With r²SCAN, we obtain for Al3InAsSb3 (R3m) a mean electron mass of 0.16 electron masses.
Calculations on a sheet of GeP (C2/m) (layer count 2) with PBE+D3(BJ) yield a mean electron mass of 0.33 electron masses.
Calculations on Hf4S3Se5 (Cm) with optB88-vdW (remark: doubtful) yield a mean electron mass of 0.47 electron masses.
With optB88-vdW, we obtain for SnPtS4 (C2/m) a mean electron mass of 0.40 electron masses.
With PBEsol+D3, we obtain for AlGaCl6 (C2) a mean electron mass of 1.99 electron masses.
Calculations on ScNbN2Br2 (Pmm2) with LAK (remark: doubtful) yield a mean electron mass of 0.36 electron masses.
Calculations on CuInW2O8 (C2/c) with PBEsol (remark: doubtful) yield a mean electron mass of 1.34 electron masses.
With r²SCAN, we obtain for Sr2H2BrCl (P4mm) a mean electron mass of 0.56 electron masses.
With PBEsol+D3(BJ), we obtain for SrBiSbO6 (P312) a mean electron mass of 0.40 electron masses.
Calculations on BaSrH3NSe6 (P-62c) with LAK (remark: doubtful: the gap is so narrow that the bands may be inverted) yield a mean electron mass of 0.48 electron masses.
With PBE, we obtain for SiCO4 (P1) a mean electron mass of 1.52 electron masses.
With PBE, we obtain for SrCaBr4 (R-3m) a mean electron mass of 0.31 electron masses.
With PBE, we obtain for YGa2AlN4 (Pm) a mean electron mass of 0.22 electron masses.
With PBEsol+D3(BJ), we obtain for CuI (P3m1) a mean electron mass of 0.22 electron masses. In the lab, CuI (F-43m) shows an electron mass of 0.3 m_e (quoted handbook value).
Calculations on Sn3SiC4 (P-43m) with PBE yield a mean electron mass of 2.32 electron masses.
Calculations on a sheet of ZrGeTe4 (Cmc21) (layer count 2) with PBE+D3(BJ) yield a mean electron mass of 0.35 electron masses.
With PBE, we obtain for Al3InO6 (R3) a mean electron mass of 0.35 electron masses.
Calculations on K2AgVS4 (Fddd) with PBE yield a mean electron mass of 3.73 electron masses.
With optB86b-vdW, we obtain for Ge2SSe (P21/m) (remark: doubtful) a mean electron mass of 0.27 electron masses.
Calculations on a sheet of HgSbS3 with PBEsol yield a mean electron mass of 0.35 electron masses.
Calculations on a sheet of rhombohedral BN (1 layer thick) with rev-vdW-DF2 yield a mean electron mass of 0.96 electron masses.
With TASK, we obtain for MgZn3S3Se (Pm) a mean electron mass of 0.25 electron masses.
With r2SCAN+D3(BJ), we obtain for a sheet of AlCl3 (C2/m) (layer count 2) (remark: doubtful) a mean electron mass of 1.16 electron masses.
With GLLB-SC, we obtain for Ba2N2C2S2ICl (Pm) (remark: doubtful) a mean electron mass of 1.61 electron masses.